Computed values

Within r2SCAN+D3(BJ), CdSnO3 in R3c is found to have an average electron effective mass of 0.19 m₀.

Within DFT-PBEsol, half-Heusler ZrRhBi is found to have a birefringence (n_e − n_o) of 0.000.

Within revTPSS, Mg2CdZnO4 in R-3m is found to have a computed electronic band gap of 1.82 eV.

HgO in R3m was studied in TASK, where its computed electronic band gap equals 0.00 eV. In experiments on HgO (Pnma), the band gap is 1.9 eV (powder).